delafossite CuAlO<sub>2</sub> (R-3m), +2% uniaxial strain along [0001], other dimensions held | HSE06 | mean distance to the nearest neighbour 1.905 Å | shortest distance from Cu to its first shell of neighbours 1.901 Å | longest distance from Cu to its first shell of neighbours 1.901 Å
B2 CoGa, at 15 GPa | r2SCAN+SOC | volume 10.8 Å³/atom; vs experiment: CoGa (Pm-3m) at ambient pressure: volume 11.98 Å³/atom (diffraction)
ordered CsPt<sub>2</sub>Se<sub>0.5</sub>S<sub>2.5</sub> (Cm) | GW (G0W0@HSE06) | calculated band gap 2.49 eV
ordered Hf<sub>0.5</sub>Ti<sub>0.5</sub>MoO<sub>5</sub> (P-1), +2.4% uniaxial strain along [001] | PBEsol | volume 15.9 Å³/atom